According to PBEsol+D3, SiC (space group Cmmm) has a calculated band gap of 0.00 eV. In experiments on SiC (4H, P63mc), the band gap is 3.2 eV (300 K). According to GFN1-xTB (tight binding), PbSi3CGe3 (space group Pmm2) (+3.6% biaxial strain in the (100) plane, other dimensions held) has a calculated band gap of 0.00 eV. According to HSE06, ZnBeS2 (space group P3m1) (-3% uniaxial strain along [1-100]) has a calculated band gap of 3.86 eV. According to r²SCAN, TiWCN (space group R3m) (at 7.5 GPa) has a calculated band gap of 0.00 eV. At the DD-PBE0 level, ZnHgMg2S4 (space group R3m) shows a calculated band gap of 2.45 eV. According to HSE06, HfSi2GeO8 (space group Cmm2) (at 1.5 GPa) has a calculated band gap of 4.69 eV. According to r²SCAN, K2CsSbO4 (space group I-42m) (at 5 GPa) has a calculated band gap of 3.72 eV. According to SCAN, A15 PdTi3 has a calculated band gap of 0.00 eV. According to WC, Pt3V (space group Pm-3m) has a calculated band gap of 0.00 eV. At the PBEsol level, Cd2Hg2Se3Te (space group P-4m2) shows a calculated band gap of 0.00 eV. According to HSEsol+SOC, Zn2Ag3Ca (space group Cmmm) has a calculated band gap of 0.00 eV. According to PBEsol, Al2ZnSc3 (space group P4/mmm) (+3% biaxial strain in the (110) plane, other dimensions held) has a calculated band gap of 0.00 eV. At the HSE06 level, VTaHf2C4 (space group Cmmm) shows a calculated band gap of 0.00 eV. According to evGW0@r²SCAN, Sc2SrTe4 (space group P2/m) has a calculated band gap of 1.61 eV. According to HSE06, AlBAsSb (space group R3m) has a calculated band gap of 0.00 eV. According to LDA, TaRuAl (space group I4mm) (on the lattice of MoRuAl) has a calculated band gap of 0.00 eV. According to HSE06, LaTeF (space group R-3m) has a calculated band gap of 1.61 eV. At the r²SCAN+rVV10 level, perite (BiPbO2Cl) shows a calculated band gap of 2.49 eV. Measurements on it find an optical gap of 2.45 eV (at an unstated temperature, by diffuse reflectance, on a powder). According to HSE06, Ni4GaAl3 (space group P4/mmm) has a calculated band gap of 0.00 eV. At the r²SCAN+D3(BJ)-ATM level, ZnTi3C (space group P6_3/mmc) shows a calculated band gap of 0.00 eV. According to HSE06, Ag2HgGeS2Te2 (space group C2) has a calculated band gap of 0.74 eV. According to HSE06+D3(BJ), InBi3Se3Te3 (space group R3m) has a calculated band gap of 0.86 eV. According to HSE06, Pd4PtTa (space group P2/m) has a calculated band gap of 0.00 eV. According to HSE06, cubic antiperovskite Sr3SiO (space group Pm-3m) has a calculated band gap of 0.29 eV. In experiments on Sr3SiO (Pnma), the optical gap is 0.84 eV (from a Tauc plot for a direct gap, at room temperature, by diffuse reflectance, on a pressed powder). According to r²SCAN+D4+SOC, GaAlAs2 (space group Pmn21) has a calculated band gap of 1.37 eV. According to vdW-DF2, ZnHfTi2 (space group I4/mmm) has a calculated band gap of 0.00 eV. According to r²SCAN0, BSi2As (space group I-42d) (at 1.5 GPa) has a calculated band gap of 1.37 eV. According to LDA, In4NPAs2 (space group R3m) (+2% uniaxial strain along [1-100], other dimensions held) has a calculated band gap of 0.00 eV. At the rSCAN level, NiSn (space group P63/mmc) (on the lattice of PtSn) shows a calculated band gap of 0.00 eV. At the HSE06 level, Ag2CaGeS4 (space group I222) shows a calculated band gap of 1.31 eV. At the HSE06 level, Nb6VPt (space group Pm-3) shows a calculated band gap of 0.00 eV. At the HSE06 level, CaWO4 (space group I41/a) shows a calculated band gap of 5.71 eV.